CaZn2Ga4 [I4/mmm] / LDA / theoretical energy band gap 0.00 eV
L12 ZrAl3 [Pm-3m], at 3 GPa / HISS / lowest Γ-point phonon frequency excluding acoustic modes (imaginary reported as negative) 236.7 cm^-1
Mo4GeSi7 [Pmm2] / r2SCAN / theoretical energy band gap 0.00 eV
Ba3GeO5 [P-43m, #215] / HSE06 (remark: without LO-TO splitting) / highest phonon wavenumber at q = 0 (without LO–TO splitting) 754 cm^-1
AuAlS2 [P42/m, #84] / LDA (remark: doubtful: it includes the strain energy of another functional's geometry) / total-energy difference E − E_R-3m 134.0 meV/atom
FePSe [Pmn21, #31] / r2SCAN / lowest Γ-point phonon frequency excluding acoustic modes (imaginary reported as negative) 156.0 cm^-1
MgZnTl2F6 [Fm-3m] / vdW-DF3-opt1 / atomic volume 13.7 A^3/atom
anti-ReO3 Cu3N, (110)-plane biaxial strain: +1.6% / PBEsol+U / atomic volume 14.0 A^3/atom [measured: unstrained Cu3N (Pm-3m): volume 13.87 Å³/atom (diffraction)]
YNbO4 [C2/m] / GAM / orientationally averaged electronic relative permittivity εr,∞ 4.271 / polarization-averaged long-wavelength refractive index 2.067
Ge3Te [P4/mmm, #123] / HSE06 (remark: doubtful) / D(E) averaged from about 0.2 eV below to about 0.2 eV above EF 0.375 states/eV per atom / average electron speed at the Fermi level 7.978 10⁵ m/s
ZnInF6 [R-3, #148], +1.8% [0001]/[1-100] shear strain / TM / D(E) averaged from about 0.2 eV below to about 0.2 eV above EF 0.915 states/eV per atom
Ba2CaH6 [P-3m1, #164] / PBEsol / atomic volume 15.4 A^3/atom
MgBr2 [R-3m], on the lattice of MgCl2 / HSEsol / theoretical energy band gap 5.82 eV [measured: unstrained MgBr2 (P-3m1): band gap 8.2 eV]
Sc2Pd2Zn [Immm, #71], at the lattice parameters of Sc2Ni2Zn / HISS / theoretical energy band gap 0.00 eV
Sn2Te2SeS [Pm, #6] / HSE06 (remark: doubtful: it includes the strain energy of another functional's geometry) / E_f -0.20 eV per atom
Au3VTe4 [P-43m, #215] / PBEsol / lowest Γ-point phonon frequency excluding acoustic modes (imaginary reported as negative) 33.63 cm^-1 / optical anisotropy Δn (ne − no) 0.000